How well do first-principles methods describe Ca3CoRhO6 (R-3c)?

### Lattice constant a
| source | value | notes |
|---|---|---|
| DFT (r2SCAN) | 9.139 Å | calculated |
| experiment | 9.202 Å | 298 K, powder X-ray diffraction |
| experiment | 9.202 Å | - |

### Lattice constant c
| source | value | notes |
|---|---|---|
| DFT (r2SCAN) | 10.71 Å | calculated |
| experiment | 10.73 Å | - |
| experiment | 10.73 Å | 298 K, powder X-ray diffraction |

### Net moment
| source | value | notes |
|---|---|---|
| hybrid DFT (HSE06) | 0 μB/atom | calculated |
| DFT (r2SCAN) | 0.364 μB/atom | calculated |
| experiment | 0.3636 μB | saturation moment per atom, in a saturating field, field-induced saturation magnetisation |